1. AlScInN3 (P3m1, #156): DFT-PBE static dielectric constant κ 37.8
2. BeZnSeTe (P3m1): DFT-PBEsol (remark: doubtful) static dielectric constant κ 9.8
3. zinc blende GaN (F-43m, #216): DFT-r2SCAN static dielectric constant κ 9.9; vs experimental value: static permittivity 9.4 (zincblende, 300 K)
4. Sc2InGaO6 (P-3m1), -1% biaxial strain in the (0001) plane: DFT-PBEsol static dielectric constant κ 25.9
5. InGaAlN3 (Cm, #8): DFT-PBEsol (remark: doubtful) static dielectric constant κ 10.9
6. zinc blende CdTe, -0.5% axial strain in the [111] direction: DFT-PBEsol (remark: doubtful) static dielectric constant κ 12.4; vs experimental value: unstrained CdTe (zincblende, F-43m): static permittivity 10.2 (300 K)
7. Y2Ti2O5S2 (I4/mmm, #139): DFT-PBEsol (remark: doubtful) static dielectric constant κ 33.8
8. wurtzite ZnSe, (0001) biaxial strain, ε = +2%: DFT-PBE (remark: doubtful) static dielectric constant κ 11.0; vs experimental value: unstrained ZnSe (zincblende, F-43m): static permittivity 9.2
9. Cu2InGaO4 (P-3m1, #164): DFT-PBE (remark: doubtful) static dielectric constant κ 10.4
10. C (Fd-3m, #227), -1% axial strain in the [110] direction: DFT-PBEsol static dielectric constant κ 5.9; vs experimental value: unstrained C (Fd-3m): static permittivity 5.7 (roughly)
11. ScTlS2 (P63/mmc, #194), (10-10) biaxial strain, ε = +1%: DFT-r2SCAN static dielectric constant κ 31.1
12. tetragonal YOCl (P4/nmm): DFT-PBE static dielectric constant κ 20.3
13. HfZrTi2O8 (Cm, #8): DFT-PBEsol static dielectric constant κ 20.5
14. Sc2InAl2N5 (R-3m, #166): DFT-PBEsol static dielectric constant κ 33.0
15. K2CdSe2O6 (R-3m): DFT (LDA) static dielectric constant κ 9.1
16. HfZrO4 (Cmmm), +6.75% shear strain between [100] and [010]: DFT-PBE static dielectric constant κ 34.5; vs experimental value: Hf0.5Zr0.5O2 (alloy): static permittivity 61 (10 nm film, 1 kHz, zero bias, oxygen-deficient (0.1 s ozone dose), mixed orthorhombic/tetragonal, small-signal capacitance)
17. NaTa3O8 (Pmmn, #59): DFT-PBEsol static dielectric constant κ 12.8
18. ordered Sn0.25Ge0.75O2 (Cmmm, #65), -1.5% axial strain in the [001] direction: DFT-PBE (remark: doubtful) static dielectric constant κ 16.7
19. Cs2NaInCl6 (Fm-3m, #225), (001) biaxial strain, ε = +1.6%: DFT-PBEsol static dielectric constant κ 9.6
20. cubic BaZrO3 (Pm-3m), +1.6% uniaxial strain along [111], other dimensions held: DFT (LDA) (remark: doubtful) static dielectric constant κ 61.5; vs experimental value: unstrained BaZrO3 (perovskite, Pm-3m): static permittivity 40 (ceramic)
21. α-KHF2 (I4/mcm), +0.75% uniaxial strain along [100]: DFT-PBE static dielectric constant κ 6.6
22. KYS2 (R-3m), +3% biaxial strain in the (0001) plane, other dimensions held: DFT-PBE static dielectric constant κ 14.2
23. ScGaO3 (R3c, #161): DFT-PBEsol static dielectric constant κ 18.0
24. SrMg2As2 (P-3m1, #164): DFT-PBE static dielectric constant κ 15.5
25. Ba2CaWO6 (I4/m), -1.2% biaxial strain in the (110) plane: DFT-PBEsol static dielectric constant κ 25.8
26. CaCl2 (R-3m, #166): PBE+D3(BJ) static dielectric constant κ 5.5; vs experimental value: CaCl2 (deformed rutile, Pnnm): static permittivity 10.5
27. CuInO2 (P63/mmc, #194), using the CuGaO2 cell parameters: DFT-PBEsol static dielectric constant κ 8.6
28. cubic AlAs: DFT-PBE static dielectric constant κ 11.6; vs experimental value: static permittivity 10.1 (zincblende, 300 K)
29. B3As2Sb (P3m1), -1.6% uniaxial strain along [0001]: DFT-PBEsol static dielectric constant κ 10.8
30. LaAgO2 (P63/mmc): DFT-PBE static dielectric constant κ 12.5
31. BaCd2P2 (P-3m1, #164), biaxially strained by +1.6% in the (0001) plane, cell otherwise fixed: DFT-PBE (remark: doubtful) static dielectric constant κ 26.3
32. 2H-CuAlO2 (P63/mmc), +2.4% biaxial strain in the (0001) plane, other dimensions held: PBEsol+D3(BJ) static dielectric constant κ 9.7; vs experimental value: unstrained CuAlO2 (R-3m): static permittivity 9.3 (single crystal, in the basal plane, infrared reflectance and fringe fit)